DFT results

compound & symmetry & case & method & remark & result & experiment \\
\hline
rhombohedral Ba$_{2}$PbB$_{6}$O$_{12}$ & R-3 & Rb-on-Ba substitution, substituted fraction x = 1/4 & r2SCAN+rVV10 & - & energy of substitution 4.3 eV & - \\
rhombohedral Sc$_{4}$RhInGa$_{2}$ & R-3m & - & r2SCAN & - & volume 19 Å3/atom & - \\
rock-salt PbSe & - & vanadium-on-Pb substitution, substituted fraction x = 1/16 & HSE06 & - & a 6.141 Å; mean distance between the dopant and its 6 nearest neighbours 2.835 Å; relative variation of the volume per atom -1.695 % & - \\
tetragonal Al$_{3}$BN$_{2}$P$_{2}$ & P-4m2 & neutral missing N atom, periodic cell with 64 atoms & TM & - & M$_{tot}$ per cell 0.998 Bohr magnetons & - \\
Ni2SeTe2 & P-1 & (100) surface, 10.9 Å film & PBEsol & doubtful: the cells may differ in a second way, such as a distortion that only some of them made, so their differences needn't come from the stated change & specific surface energy 0.4 J/m^2 & - \\
TiAgAl2 & P4mm & (110) surface, 10.5 Å film & PBEsol & - & work function Φ 4.1 eV & - \\
tetragonal Sr$_{4}$PbSe$_{5}$ & I4/m & - & r2SCAN & - & volume 31 Å3/atom & - \\
(010)-oriented monoclinic PbSnS$_{2}$ surface & C2/m & film thickness 10.3 Å & PET-OMAD-S (machine-learned potential) & - & specific surface energy 0.5 J/m^2 & - \\
hexagonal Fr$_{3}$OI & P6$_{3}$/mmc & Cl-on-O substitution, substituted fraction x = 1/6 & r2SCAN & - & a 8.428 Å; length of lattice vector c 7.633 Å; mean distance between the dopant and its 6 nearest neighbours 3.425 Å; relative variation of the volume per atom 7.535 % & - \\
(100)-oriented tetragonal Cs$_{2}$AgBiCl$_{6}$ surface & I4/m & film thickness 7.5 Å & HSE06 & - & calculated band gap 3.7 eV & bulk Cs2AgBiCl6 (Fm-3m): band gap 2.5 eV (single crystal, diffuse reflectance) \\
ivsite (Na$_{3}$HS$_{2}$O$_{8}$) & - & - & TASK & - & calculated largest spacing between adjacent energy levels near the Fermi level 8.486 eV; calculated energy gap between occupied and unoccupied states 8.486 eV & - \\
CoV & - & (110) film, about 10 Å thick, with Cu for the outermost Co & PBEsol & doubtful & net magnetic moment μ 0.1 μB/atom & - \\